Computed values

PBEsol gives intermetallic FePt<sub>4</sub> in C2/m an a of 4.726 angstrom, a b-axis lattice constant of 2.736 angstrom, a length of lattice vector c of 11.29 angstrom, a volumetric mass density of 19.21 g/cc, a mean nearest-neighbour distance of 2.653 angstrom and an average distance from Fe to its 12 nearest neighbors of 2.667 angstrom.
r2SCAN+D3(BJ) gives Nb<sub>3</sub>Te<sub>2</sub> (niobium telluride) in I4/mmm (-2% biaxial strain in the (001) plane) an a of 3.422 angstrom, a length of lattice vector c of 18.51 angstrom, a volumetric mass density of 8.179 g/cc, a mean nearest-neighbour distance of 2.856 angstrom, a shortest Te–X distance (X in the first shell) of 2.856 angstrom and a first-shell Te bond distance (max.) of 3.033 angstrom.
r2SCAN+D3(BJ) gives ZnPSe<sub>2</sub>S in P-1 an a of 6.107 angstrom, a b-axis lattice constant of 6.183 angstrom, a length of lattice vector c of 7.475 angstrom, a volumetric mass density of 4.386 g/cc and a mean nearest-neighbour distance of 2.201 angstrom.
r²SCAN gives AlBN2 in R3m (at 3 GPa) an a of 2.841 angstrom, a length of lattice vector c of 13.93 angstrom, a volumetric mass density of 3.368 g/cc, a mean nearest-neighbour distance of 1.638 angstrom, a shortest Al–X distance (X in the first shell) of 1.794 angstrom and a first-shell Al bond distance (max.) of 1.866 angstrom.
r²SCAN predicts that KSnS<sub>3</sub> (potassium tin sulfide) in P-1 (-1.5% biaxial strain in the (001) plane) has an a of 6.540 angstrom, a b-axis lattice constant of 6.598 angstrom, a length of lattice vector c of 7.782 angstrom, a volumetric mass density of 3.063 g/cc, a mean nearest-neighbour distance of 2.521 angstrom and a shortest S–X distance (X in the first shell) of 2.094 angstrom.
r²SCAN gives intermetallic Ta<sub>2</sub>Ti<sub>3</sub>Ir in R-3m an a of 5.293 angstrom, a length of lattice vector c of 12.35 angstrom, a volumetric mass density of 11.61 g/cc, a mean nearest-neighbour distance of 2.711 angstrom and an average distance from Ta to its 16 nearest neighbors of 3.088 angstrom.
r2SCAN+rVV10 gives BN in Fmm2 (+1% biaxial strain in the (010) plane) an a of 2.529 angstrom, a b-axis lattice constant of 6.540 angstrom, a length of lattice vector c of 4.373 angstrom, a volumetric mass density of 2.279 g/cc, a mean nearest-neighbour distance of 1.459 angstrom and a shortest B–X distance (X in the first shell) of 1.459 angstrom. Measurements on unstrained BN (cubic (β), F-43m) find a density of 3480 kg/m³, or 3.48 g/cm³.
r²SCAN gives intermetallic Au<sub>4</sub>AgIn in C2/m (+1.6% uniaxial strain along [001]) an a of 5.016 angstrom, a b-axis lattice constant of 8.924 angstrom, a length of lattice vector c of 5.068 angstrom, a volumetric mass density of 15.46 g/cc, a mean nearest-neighbour distance of 2.911 angstrom and a shortest Ag–X distance (X in the first shell) of 2.913 angstrom.
rVV10 predicts that TiZrSSe3 in P1 has an a of 3.675 angstrom, a b-axis lattice constant of 6.378 angstrom, a length of lattice vector c of 7.077 angstrom, a volumetric mass density of 4.779 g/cc, a mean nearest-neighbour distance of 2.526 angstrom and an average distance from Ti to its 6 nearest neighbors of 2.590 angstrom.
r²SCAN gives Ga4B2As3Sb3 in P3m1 an a of 3.993 angstrom, a length of lattice vector c of 19.72 angstrom, a volumetric mass density of 5.431 g/cc and a mean nearest-neighbour distance of 2.366 angstrom.
r²SCAN predicts that Al<sub>2</sub>TeSe<sub>4</sub> in I4/m has an a of 7.691 angstrom, a length of lattice vector c of 6.371 angstrom, a volumetric mass density of 4.383 g/cc, a mean nearest-neighbour distance of 2.474 angstrom, a shortest Te–X distance (X in the first shell) of 2.841 angstrom and a first-shell Te bond distance (max.) of 2.841 angstrom.
r²SCAN predicts that GaGe<sub>2</sub>Sb in I-42d (at 3 GPa) has an a of 5.827 angstrom, a length of lattice vector c of 11.70 angstrom, a volumetric mass density of 5.628 g/cc, a mean nearest-neighbour distance of 2.480 angstrom, a shortest Sb–X distance (X in the first shell) of 2.632 angstrom and a first-shell Sb bond distance (max.) of 2.632 angstrom.
r²SCAN gives intermetallic AgCu<sub>7</sub> in P4/mmm an a of 2.633 angstrom, a length of lattice vector c of 14.08 angstrom, a volumetric mass density of 9.397 g/cc and a mean nearest-neighbour distance of 2.521 angstrom.
r²SCAN predicts that MgCd<sub>2</sub>ZnSe<sub>4</sub> (magnesium cadmium zinc selenide) in Pm (at 0.5 GPa) has an a of 6.893 angstrom, a b-axis lattice constant of 4.199 angstrom, a length of lattice vector c of 7.297 angstrom, a volumetric mass density of 4.957 g/cc, a mean nearest-neighbour distance of 2.532 angstrom and a shortest Mg–X distance (X in the first shell) of 2.558 angstrom.
r²SCAN predicts that Cs<sub>2</sub>CaCd<sub>2</sub>Se<sub>4</sub> (cesium calcium cadmium selenide) in C2/m (-3% biaxial strain in the (010) plane) has an a of 16.07 angstrom, a b-axis lattice constant of 4.475 angstrom, a length of lattice vector c of 8.203 angstrom, a volumetric mass density of 5.011 g/cc, a mean nearest-neighbour distance of 2.883 angstrom and a shortest Cd–X distance (X in the first shell) of 2.568 angstrom.
HSE06 gives Ba2LaNbO6 in C2/m (-1% uniaxial strain along [100]) an a of 10.39 angstrom, a b-axis lattice constant of 6.089 angstrom, a length of lattice vector c of 6.134 angstrom, a volumetric mass density of 6.262 g/cc, a mean nearest-neighbour distance of 2.173 angstrom and a shortest La–X distance (X in the first shell) of 2.378 angstrom.
r²SCAN predicts that In4NSbPAs in Cm (+0.75% uniaxial strain along [010]) has an a of 13.72 angstrom, a b-axis lattice constant of 4.182 angstrom, a length of lattice vector c of 7.222 angstrom, a volumetric mass density of 5.723 g/cc, a mean nearest-neighbour distance of 2.424 angstrom and a shortest P–X distance (X in the first shell) of 2.552 angstrom.
r²SCAN predicts that Co3Zn in P4/mmm has an a of 2.544 angstrom, a length of lattice vector c of 7.066 angstrom, a volumetric mass density of 8.795 g/cc and a mean nearest-neighbour distance of 2.480 angstrom.
r²SCAN predicts that InAl3P3As in P3m1 has an a of 3.973 angstrom, a length of lattice vector c of 13.09 angstrom, a volumetric mass density of 3.375 g/cc and a mean nearest-neighbour distance of 2.407 angstrom.
r²SCAN predicts that Al<sub>2</sub>WO<sub>6</sub> (aluminum tungsten oxide) in P-31m has an a of 4.755 angstrom, a length of lattice vector c of 4.274 angstrom, a volumetric mass density of 6.623 g/cc, a mean nearest-neighbour distance of 1.897 angstrom, a shortest Al–X distance (X in the first shell) of 1.894 angstrom and a first-shell Al bond distance (max.) of 1.894 angstrom.
r²SCAN gives Ba3BPO3 in P63/mmc an a of 5.515 angstrom, a length of lattice vector c of 13.62 angstrom, a volumetric mass density of 4.646 g/cc and a mean nearest-neighbour distance of 2.148 angstrom. In the lab, it shows a = 5.502, c = 13.506 Å (diffraction).
r²SCAN predicts that Mg<sub>2</sub>CdZn<sub>2</sub>Te<sub>5</sub> (magnesium cadmium zinc telluride) in R3m has an a of 4.475 angstrom, a length of lattice vector c of 55.26 angstrom, a volumetric mass density of 4.833 g/cc and a mean nearest-neighbour distance of 2.722 angstrom.
r²SCAN gives Ir<sub>3</sub>NiSi<sub>2</sub> (iridium nickel silicide) in P-4m2 an a of 3.914 angstrom, a length of lattice vector c of 5.549 angstrom, a volumetric mass density of 13.51 g/cc, a mean nearest-neighbour distance of 2.397 angstrom and an average distance from Ir to its 4 nearest neighbors of 2.401 angstrom.
PBEsol predicts that intermetallic Mn<sub>2</sub>Fe<sub>3</sub> in Fmmm (at 12 GPa) has an a of 2.732 angstrom, a b-axis lattice constant of 3.859 angstrom, a length of lattice vector c of 19.46 angstrom, a volumetric mass density of 8.982 g/cc, a mean nearest-neighbour distance of 2.354 angstrom and a shortest Mn–X distance (X in the first shell) of 2.339 angstrom.